Calculated properties

compound	space group	system	theory	remark	result	observed
PtCu5Al2	R-3m	-	PET-OMAD-S (machine-learned potential)	-	volume 12.5 Å³/atom	-
α-quartz SiO2	P3121	-	MACE-MPA-0 (machine-learned potential)	-	volume 13.4 Å³/atom	volume 13.03 Å³/atom (diffraction)
cubic Sn2TiBiO6	Fm-3m	-	DFT (LDA)	-	formation energy -1.77 eV/atom	-
Ti2TaC2Si	P63mc	+1.5% biaxial strain in the (0001) plane	DFT (PBE)	-	density of states within about 0.4 eV of the Fermi level 0.340 states/eV per atom; mean in-plane stress, positive in tension 4.545 GPa	-
Ga4AlBN6	Cm	-	DFT (PBEsol)	-	hole mass (harmonic mean over directions) 0.566 m_e	-
MnPS3	C2/m	+1.6% biaxial strain in the (001) plane	DFT (LDA)	-	largest spin moment on one atom 4.197 μB	unstrained MnPS3 (C2/m): ordered moment 4.43 μB (for Mn, by neutron diffraction)
SnSi4C5	I-4m2	at 15 GPa	DFT (PBEsol)	doubtful	mean electronic relative permittivity 7.394	-
rhombohedral Bi2Se3	R-3m	-	PBE+D3(BJ)	-	lattice constant a 4.145 Å; lattice constant c 28.42 Å; density 7.714 g/cm³; mean distance to the nearest neighbour 2.906 Å; shortest distance from Bi to its first shell of neighbours 2.865 Å; longest distance from Bi to its first shell of neighbours 3.069 Å	a = 4.14, c = 28.59 Å, density 7.704 g/cm³ (paraguanajuatite, X-ray density from synthetic cell, X-ray cell)